Calculated properties

Calculations on ScV3N4 [Cmmm] with HSE06 yield a calculated energy band gap of 0.0 eV.
In the lab, Al1 N1 (F-43m) shows a band gap of 5.34 eV (zincblende). Calculations on Al1 N1 [No. 216] with HSE06 yield a calculated energy band gap of 4.6 eV.
In experiments on Sn1 Ta3 (Pm-3n), the volume is 18.36 Å³/atom (diffraction). With r2SCAN, we obtain for Sn1 Ta3 [No. 65] a V/N of 19 Å³ per atom.
Experimentally, Pt1 S1 (cooperite, P42/mmc) has a formation enthalpy of -81.6 kJ/mol. Calculations on Pt1 S1 [No. 160] with SevenNet-0 (machine-learned potential) yield an E_f of -0.2 eV per atom.
With BEEF-vdW, we obtain for Pb2Hg4Se3S3 [P1] (+2% biaxial strain in the (001) plane) (remark: doubtful: it relaxed to a cell whose proportions differ from the given one's by over 8%) an elastic strain energy of 0.649 meV atom⁻¹ and an average in-plane stress (σ_xx + σ_yy)/2 (tensile > 0) of 0.143 GPa.
Calculations on Al4 As7 In3 [No. 160] with r2SCAN+D3(BJ)-ATM yield a hole effective mass m_h* harmonically averaged over directions of 0.200 mₑ.
Calculations on H2 Rb1 Si1 [No. 5] (under biaxial strain of +2% in the (100) plane) with HSE03 yield a calculated E_g (direct) of 2.801 eV.
With HSE06, we obtain for C1 Ge1 O6 Sn1 [No. 149] a calculated E_g (direct) of 3.107 eV.
With HSE06, we obtain for Cu1 O4 Pb2 [No. 139] a calculated energy band gap of 0.0 eV.
With mBEEF, we obtain for Ba3CaSe4 [Cmmm] a V/N of 35 Å³ per atom.
With PBEsol, we obtain for Al3Si [Pm-3m] a ρ(300 K) of 5 μΩ cm.
With WC, we obtain for Cd1 Cu4 O6 Sr1 [No. 25] an electronic density of states near the Fermi level (within about 0.4 eV) of 0.299 states/eV per atom.
Calculations on Ti2GaGe3 [Amm2] with HSEsol (remark: doubtful: the k-mesh, or the interpolation on it, may be too coarse) yield an electronic density of states near the Fermi level (within about 0.2 eV) of 0.243 states/eV per atom.
With PBEsol, we obtain for CaCo3B2 [P6/mmm] a lowest q = 0 optical phonon frequency ν_opt (minus sign if imaginary) of 163.7 cm-1, a ρ_ph(300 K) in the ab plane of 15.10 μΩ cm, a ρ_ph(300 K) along c of 8.450 μΩ cm, a λ of 0.128 and an electron mean free path at room temperature of 17.25 nm.
With HSE12s, we obtain for ordered Ta0.5Nb0.5Ru2Rh [No. 123] a calculated energy band gap of 0.0 eV.
Calculations on ZrTiSi [P4/nmm] with r2SCAN yield an electronic density of states near the Fermi level (within about 0.2 eV) of 0.826 states/eV per atom, a free-carrier plasma energy averaged over all directions of 3.713 eV, an in-plane Drude plasma frequency of 4.162 eV, a Drude plasma energy ħω_p along the c axis of 2.590 eV, a directionally averaged resistivity–mean free path product of 12.30 10⁻¹⁶ Ω m² and a ρλ figure of merit for basal-plane transport of 9.925 10⁻¹⁶ Ω m².
With HISS+SOC, we obtain for Zr2AuGa [Pmmm] a calculated energy band gap of 0.0 eV.
With PBEsol, we obtain for NaICl6 [R-3] a G_H of 5.51 GPa, a polycrystalline Young's modulus (Hill) of 14.30 GPa, a stiffness matrix element C11 of 19.02 GPa, a stiffness matrix element C12 of 6.70 GPa and a stiffness matrix element C13 of 8.17 GPa.
With PBEsol+DMFT, we obtain for Nb2Si [I4/mcm] (on the lattice of Mo2Si) a highest long-lived on-site d-electron moment in the paramagnetic (PM) phase of 0.078 Bohr magnetons, a largest instantaneous d-shell moment m_inst of 1.720 Bohr magnetons and a quasiparticle mass enhancement of 1.086.
With PET-OMAD-S (machine-learned potential), we obtain for Zr4SeS3 [I4mm] a shear sound speed (polycrystalline) of 2.762 km s⁻¹ and a θ_D from the mean sound velocity of 351.6 K.
Calculations on As1 Au1 Ba2 [No. 225] (lattice fixed to that of Ba2AuSb) with GAM (remark: without LO-TO splitting) yield a maximum zone-center phonon frequency (no LO-TO splitting) of 73 cm-1.
Calculations on ordered Ga0.5Al0.5As0.25Sb0.75 [No. 8] (lattice fixed to that of Ga2Al2PSb3) with PBEsol (remark: without LO-TO splitting) yield a maximum zone-center phonon frequency (no LO-TO splitting) of 342 cm-1.
Calculations on Cu2 O5 Sc2 Sr3 Te2 [No. 139] with r2SCAN yield a hole effective mass m_h* harmonically averaged over directions of 0.643 mₑ.
Calculations on beta-TeO3 (-3% equibiaxial strain in (0001), other strain components zero) with HSE06 yield a calculated E_g (direct) of 3.435 eV, an elastic strain energy of 15.71 meV atom⁻¹ and an average in-plane stress (σ_xx + σ_yy)/2 (tensile > 0) of -7.311 GPa.